Computed values

crystal  symmetry  method  remark  result  experiment
rhombohedral Hf6Nb6SnSi3  R-3, no. 148  MACE-MPA-0 (machine-learned potential)  -  polycrystalline shear modulus in the Voigt-Reuss-Hill approximation 72.79 GPa; VRH Young's modulus 188.3 GPa; elastic stiffness constant C11 238.0 GPa; elastic stiffness constant C12 97.19 GPa; elastic stiffness constant C13 111.6 GPa; elastic stiffness constant C33 253.3 GPa  -
orthorhombic Na2AuCoO4  Amm2, no. 38  PBEsol  not the ground state  polycrystalline shear modulus in the Voigt-Reuss-Hill approximation 17.87 GPa; VRH Young's modulus 47.66 GPa; largest on-site spin moment 1.465 Bohr magnetons; Poisson's ratio (Hill) 0.333; longitudinal sound velocity vl (polycrystalline) 3.633 km s⁻¹; polycrystalline transverse sound velocity 1.817 km s⁻¹  -
Fe4Co3Ni9  P-4m2  PET-OMat-S (machine-learned potential)  -  polycrystalline shear modulus in the Voigt-Reuss-Hill approximation 91.98 GPa; VRH Young's modulus 233.2 GPa; elastic stiffness constant C11 235.8 GPa; elastic stiffness constant C12 127.2 GPa; elastic stiffness constant C13 135.1 GPa; elastic stiffness constant C33 237.2 GPa  -
triclinic Ca4PdPt3In2  P1, no. 1  PET-OMAD-S (machine-learned potential)  -  polycrystalline shear modulus in the Voigt-Reuss-Hill approximation 28.23 GPa; VRH Young's modulus 74.86 GPa; highest Γ-point phonon frequency of the simulation cell 208.4 cm⁻¹; ΔE_mix vs. C2/c Ca2Pt2In and C2/c Ca2Pd2In -0.990 meV/atom; Poisson's ratio (Hill) 0.326; longitudinal sound velocity vl (polycrystalline) 3.670 km s⁻¹  -
Ti4Pt2SiGe3  Amm2  PET-MAD-S 1.6 (machine-learned potential)  -  polycrystalline shear modulus in the Voigt-Reuss-Hill approximation 70.21 GPa; VRH Young's modulus 180.9 GPa; highest Γ-point phonon frequency of the simulation cell 386.2 cm⁻¹; ΔE_mix vs. P4/mbm Ti2PtSi2 and P4/mbm Ti2PtGe2 0.024 meV/atom; Poisson's ratio (Hill) 0.288; longitudinal sound velocity vl (polycrystalline) 5.175 km s⁻¹  -
monoclinic Sn2Ge3C  Cm, no. 8  PET-MAD-S 1.6 (machine-learned potential)  -  polycrystalline shear modulus in the Voigt-Reuss-Hill approximation 37.40 GPa; VRH Young's modulus 94.63 GPa; Poisson's ratio (Hill) 0.265; longitudinal sound velocity vl (polycrystalline) 4.472 km s⁻¹; polycrystalline transverse sound velocity 2.527 km s⁻¹; elastic-constant Debye temperature TD 298.3 K  -
monoclinic RbMn5S8  C2/m, no. 12  SevenNet-l3i5 (machine-learned potential)  -  polycrystalline shear modulus in the Voigt-Reuss-Hill approximation 20.77 GPa; VRH Young's modulus 36.18 GPa; highest Γ-point phonon frequency of the simulation cell 320.9 cm⁻¹; Poisson's ratio (Hill) -0.129; longitudinal sound velocity vl (polycrystalline) 3.058 km s⁻¹; polycrystalline transverse sound velocity 2.283 km s⁻¹  -
monoclinic ZrTi3Mo4Ge4  Pm, no. 6  PET-OMat-S (machine-learned potential)  -  polycrystalline shear modulus in the Voigt-Reuss-Hill approximation 91.56 GPa; VRH Young's modulus 232.5 GPa; highest Γ-point phonon frequency of the simulation cell 318.1 cm⁻¹; ΔE_mix vs. Pnma ZrMoGe and Pnma TiMoGe 8.265 meV/atom; Poisson's ratio (Hill) 0.270; longitudinal sound velocity vl (polycrystalline) 6.154 km s⁻¹  -
hexagonal Zr3FeAl3Si2  P-62m, no. 189  PET-OMat-S (machine-learned potential)  -  polycrystalline shear modulus in the Voigt-Reuss-Hill approximation 76.07 GPa; VRH Young's modulus 190.6 GPa; elastic stiffness constant C11 210.2 GPa; elastic stiffness constant C12 86.95 GPa; elastic stiffness constant C13 87.91 GPa; elastic stiffness constant C33 209.1 GPa  -
orthorhombic Ca2GeS4  Fddd, no. 70  PET-OMat-S (machine-learned potential)  -  polycrystalline shear modulus in the Voigt-Reuss-Hill approximation 19.94 GPa; VRH Young's modulus 52.04 GPa; Poisson's ratio (Hill) 0.305; longitudinal sound velocity vl (polycrystalline) 5.204 km s⁻¹; polycrystalline transverse sound velocity 2.758 km s⁻¹; elastic-constant Debye temperature TD 312.1 K  -
triclinic Li3Hg2In3Se6S2  P1, no. 1  SevenNet-0 (machine-learned potential)  -  polycrystalline shear modulus in the Voigt-Reuss-Hill approximation 12.50 GPa; VRH Young's modulus 33.13 GPa; highest Γ-point phonon frequency of the simulation cell 313.4 cm⁻¹; ΔE_mix vs. P-4 Li3Hg2In3Se8 and P-4 Li3Hg2In3S8 1.151 meV/atom; Poisson's ratio (Hill) 0.325; longitudinal sound velocity vl (polycrystalline) 3.104 km s⁻¹  -
Sc3AlN4  P-43m  r²SCAN  -  polycrystalline shear modulus in the Voigt-Reuss-Hill approximation 54.12 GPa; VRH Young's modulus 145.9 GPa; ΔE_mix vs. F-43m AlN and F-43m ScN 78.02 meV/atom; Poisson's ratio (Hill) 0.348; longitudinal sound velocity vl (polycrystalline) 8.296 km s⁻¹; polycrystalline transverse sound velocity 4.002 km s⁻¹  -
rhombohedral SrB2PtO6  R-3, no. 148  SevenNet-0 (machine-learned potential)  -  polycrystalline shear modulus in the Voigt-Reuss-Hill approximation 41.79 GPa; VRH Young's modulus 110.8 GPa; elastic stiffness constant C11 209.5 GPa; elastic stiffness constant C12 85.81 GPa; elastic stiffness constant C13 73.66 GPa; elastic stiffness constant C33 115.2 GPa  -
BaSrCrNbO6  F-43m  PBEsol  not the ground state  polycrystalline shear modulus in the Voigt-Reuss-Hill approximation 107.4 GPa; VRH Young's modulus 268.1 GPa; highest Γ-point phonon frequency of the simulation cell 781.0 cm⁻¹; largest on-site spin moment 2.610 Bohr magnetons; Poisson's ratio (Hill) 0.248; longitudinal sound velocity vl (polycrystalline) 7.173 km s⁻¹  -
tetragonal Ta4NiPt  I422, no. 97  EAM (force field)  -  polycrystalline shear modulus in the Voigt-Reuss-Hill approximation 52.01 GPa; VRH Young's modulus 141.6 GPa; ΔE_mix vs. I4/mcm Ta2Ni and I4/mcm Ta2Pt 1.437 meV/atom; Poisson's ratio (Hill) 0.362; longitudinal sound velocity vl (polycrystalline) 3.842 km s⁻¹; polycrystalline transverse sound velocity 1.789 km s⁻¹  -
cubic BaSnO3  Pm-3m  optB88-vdW  -  polycrystalline shear modulus in the Voigt-Reuss-Hill approximation 91.52 GPa; VRH Young's modulus 220.8 GPa; Poisson's ratio (Hill) 0.206; longitudinal sound velocity vl (polycrystalline) 6.036 km s⁻¹; polycrystalline transverse sound velocity 3.673 km s⁻¹; elastic-constant Debye temperature TD 491.1 K  shear modulus = 99.9 GPa (ceramic, 298 K, 95% dense), Young's modulus = 244 GPa (cubic, ceramic, 298 K, about 95% dense), Poisson's ratio = 0.22 (cubic, ceramic, 298 K, about 95% dense, derived from measured E and G), longitudinal speed of sound = 6373 m/s, or 6.373 km/s (cubic, ceramic, about 95% dense, ultrasonic pulse-echo), transverse speed of sound = 3.814 km/s (polycrystal, 95% dense, ultrasonic pulse-echo), Debye temperature = 522 K (cubic, ceramic, from elastic constants)
rhombohedral SrIrRh2Ga4  R-3m, no. 166  PET-MAD-S 1.6 (machine-learned potential)  -  polycrystalline shear modulus in the Voigt-Reuss-Hill approximation 48.06 GPa; VRH Young's modulus 124.4 GPa; elastic stiffness constant C11 202.7 GPa; elastic stiffness constant C12 87.17 GPa; elastic stiffness constant C13 60.18 GPa; elastic stiffness constant C33 123.1 GPa  -
Rb4CdZnSn2  C2/m  PET-OMAD-S (machine-learned potential)  -  polycrystalline shear modulus in the Voigt-Reuss-Hill approximation 7.55 GPa; VRH Young's modulus 19.02 GPa; Poisson's ratio (Hill) 0.260  -
NaAuC2  P4/mmm  PBEsol  -  polycrystalline shear modulus in the Voigt-Reuss-Hill approximation 25.71 GPa; VRH Young's modulus 66.16 GPa; Poisson's ratio (Hill) 0.287  -
monoclinic YAl2In3Te6  C2/m, no. 12  PET-OMAD-S (machine-learned potential)  -  polycrystalline shear modulus in the Voigt-Reuss-Hill approximation 17.52 GPa; VRH Young's modulus 45.24 GPa; highest Γ-point phonon frequency of the simulation cell 225.8 cm⁻¹; Poisson's ratio (Hill) 0.291; longitudinal sound velocity vl (polycrystalline) 3.141 km s⁻¹; polycrystalline transverse sound velocity 1.706 km s⁻¹  -
cubic TiMn3Co4  Im-3m, no. 229  PET-OMat-S (machine-learned potential)  -  polycrystalline shear modulus in the Voigt-Reuss-Hill approximation 94.88 GPa; VRH Young's modulus 241.1 GPa; highest Γ-point phonon frequency of the simulation cell 292.1 cm⁻¹; ΔE_mix vs. Pm-3m TiCo and Pm-3m MnCo -60.76 meV/atom; Poisson's ratio (Hill) 0.271; longitudinal sound velocity vl (polycrystalline) 6.246 km s⁻¹  -
monoclinic ZnAlPS  Cm, no. 8  PBEsol  -  polycrystalline shear modulus in the Voigt-Reuss-Hill approximation 40.43 GPa; VRH Young's modulus 104.1 GPa; Poisson's ratio (Hill) 0.287; longitudinal sound velocity vl (polycrystalline) 6.450 km s⁻¹; polycrystalline transverse sound velocity 3.525 km s⁻¹; elastic-constant Debye temperature TD 432.4 K  -
orthorhombic Sr3AsBi  Pmmn, no. 59  PET-MAD-S 1.6 (machine-learned potential)  -  polycrystalline shear modulus in the Voigt-Reuss-Hill approximation 20.90 GPa; VRH Young's modulus 51.52 GPa; Poisson's ratio (Hill) 0.233; longitudinal sound velocity vl (polycrystalline) 3.475 km s⁻¹; polycrystalline transverse sound velocity 2.051 km s⁻¹; elastic-constant Debye temperature TD 203.8 K  -
monoclinic Cs4CrSeS3  Cm, no. 8  PET-OMat-S (machine-learned potential)  -  polycrystalline shear modulus in the Voigt-Reuss-Hill approximation 5.37 GPa; VRH Young's modulus 14.09 GPa; highest Γ-point phonon frequency of the simulation cell 383.3 cm⁻¹; ΔE_mix vs. I-42m Cs4CrSe4 and I-42m Cs4CrS4 -0.051 meV/atom; Poisson's ratio (Hill) 0.313; longitudinal sound velocity vl (polycrystalline) 2.355 km s⁻¹  -
WMoIrAg  Pmm2  MACE-MPA-0 (machine-learned potential)  -  polycrystalline shear modulus in the Voigt-Reuss-Hill approximation 72.27 GPa; VRH Young's modulus 195.1 GPa; Poisson's ratio (Hill) 0.350; longitudinal sound velocity vl (polycrystalline) 4.523 km s⁻¹; polycrystalline transverse sound velocity 2.173 km s⁻¹; elastic-constant Debye temperature TD 290.3 K  -
tetragonal TiTa2NbC4  P4/mmm, no. 123  PET-OMat-S (machine-learned potential)  -  polycrystalline shear modulus in the Voigt-Reuss-Hill approximation 176.3 GPa; VRH Young's modulus 440.1 GPa; elastic stiffness constant C11 519.7 GPa; elastic stiffness constant C12 224.4 GPa; elastic stiffness constant C13 132.8 GPa; elastic stiffness constant C33 603.5 GPa  -
Pt2Pd7  P-31m  EAM (force field)  -  polycrystalline shear modulus in the Voigt-Reuss-Hill approximation 59.54 GPa; VRH Young's modulus 163.5 GPa; elastic stiffness constant C11 315.9 GPa; elastic stiffness constant C12 179.4 GPa; elastic stiffness constant C13 157.9 GPa; elastic stiffness constant C33 311.8 GPa  -
Ba2SrCa  R3m  SevenNet-l3i5 (machine-learned potential)  -  polycrystalline shear modulus in the Voigt-Reuss-Hill approximation 5.88 GPa; VRH Young's modulus 14.52 GPa; elastic stiffness constant C11 16.71 GPa; elastic stiffness constant C12 6.19 GPa; elastic stiffness constant C13 3.59 GPa; elastic stiffness constant C33 21.91 GPa  -
MgCdZnSe3  P3m1  PET-OMAD-S (machine-learned potential)  -  polycrystalline shear modulus in the Voigt-Reuss-Hill approximation 16.83 GPa; VRH Young's modulus 45.59 GPa; elastic stiffness constant C11 78.91 GPa; elastic stiffness constant C12 40.86 GPa; elastic stiffness constant C13 35.27 GPa; elastic stiffness constant C33 88.72 GPa  -
In5AsSb4  R-3m  PET-OMAD-S (machine-learned potential)  -  polycrystalline shear modulus in the Voigt-Reuss-Hill approximation 17.00 GPa; VRH Young's modulus 46.19 GPa; elastic stiffness constant C11 79.29 GPa; elastic stiffness constant C12 33.59 GPa; elastic stiffness constant C13 48.80 GPa; elastic stiffness constant C33 67.98 GPa  -
orthorhombic Na2CdBr2Cl2  Cmmm, no. 65  PET-OMAD-S (machine-learned potential)  -  polycrystalline shear modulus in the Voigt-Reuss-Hill approximation 8.31 GPa; VRH Young's modulus 21.44 GPa; highest Γ-point phonon frequency of the simulation cell 198.4 cm⁻¹; ΔE_mix vs. Cmmm Na2CdBr4 and Cmmm Na2CdCl4 -8.244 meV/atom; Poisson's ratio (Hill) 0.290; longitudinal sound velocity vl (polycrystalline) 2.839 km s⁻¹  -
hexagonal MoSeTe  P6_3mc, no. 186  rev-vdW-DF2  -  polycrystalline shear modulus in the Voigt-Reuss-Hill approximation 33.70 GPa; VRH Young's modulus 81.24 GPa; elastic stiffness constant C11 149.9 GPa; elastic stiffness constant C12 35.32 GPa  -